Simulation summary

trigonal TiS₂ (P-3m1, #164), nanosheet, 2-layer by LDA => workfunction 6.08 eV
Bi2Sb2Se3Te3 (Cm), sheet, 2 layers by PBE+D3(BJ) => mean nearest-neighbour (NN) spacing 2.918 Å, z_max − z_min of the atomic positions 17.25 Å, average interlayer spacing 9.819 Å
alpha-cristobalite GeO₂ (P4₁2₁2, #92) by HSE06 => calculated largest gap near E_F 5.324 eV, calculated electronic gap between occupied and empty levels 5.324 eV [measured: GeO2 (rutile, P42/mnm): band gap 4.68 eV (10 K, optical absorption)]
orthorhombic MoW (Cmmm, #65) by PBE => D(E) averaged from about 0.2 eV below to about 0.2 eV above E_F 0.536 states/eV per atom, average electron speed at the Fermi level 7.713 10⁵ m/s
orthorhombic OsB₂ (Pmmn, #59), (100) slab, 5.7 Å thick film by PBE (remark: doubtful: it includes the strain energy of another functional's geometry) => γ_surf 2.46 J/m^2
trigonal Al₃GaN₄ (P3m1, #156), C_N defect (site 1 of 4), substitution level 1/16 by PBE (remark: doubtful) => net spin magnetic moment per cell 0.375 Bohr magnetons, largest atomic spin magnetic moment 0.235 Bohr magnetons
monoclinic BiSbTe₃ (Cm, #8), neutral Bi_Te defect (site 2 of 9), 40 atoms per supercell, pure elements as reference by SevenNet-0+D3(BJ) (machine-learned potential) => formation energy 0.65 eV
cubic Co₃Mo (Pm-3m, #221), (111) slab, 4.1 Å thick film by PBE (remark: doubtful: it includes the strain energy of another functional's geometry) => γ_surf 2.35 J/m^2
YCl, nanosheet by LDA (remark: doubtful) => D(E) averaged from about 0.4 eV below to about 0.4 eV above E_F 1.066 states/eV per atom
monoclinic AlSc₂N₃ (C2/m, #12), (100) slab, 9.2 Å thick film by r²SCAN => electron affinity χ 3.03 eV
orthorhombic Pt₂Mo (Immm, #71), neutral V_Mo defect, supercell of 27 atoms, under platinum-rich conditions by PBEsol => formation energy 1.72 eV
trigonal CrMo₃N₄ (P-3m1, #164), In_Cr defect, substitution level 1/4 by PBEsol => D(E) averaged from about 0.4 eV below to about 0.4 eV above E_F 0.503 states/eV per atom, DOS spin polarization near E_F 6.46 %, net spin magnetic moment per cell 3.39 Bohr magnetons, largest atomic spin magnetic moment 1.079 Bohr magnetons
tetragonal SnIn (P4/mmm, #123), (110) slab, 11.7 Å thick film by LDA => workfunction 4.09 eV
trigonal AlGaSb₂ (P3m1, #156) by MACE-MPA-0 (machine-learned potential) => volume 29.9 Å³/atom
tetragonal MoWO₆ (P4mm, #99) by PBEsol => formation energy from the elements -2.12 eV atom⁻¹
hexagonal MoZrS₄ (P-6m2, #187), P_S defect (next to 3 Zr), doped at 1 in 16, biaxially strained by -1.6% in the (0001) plane by LDA => D(E) averaged from about 0.4 eV below to about 0.4 eV above E_F 0.281 states/eV per atom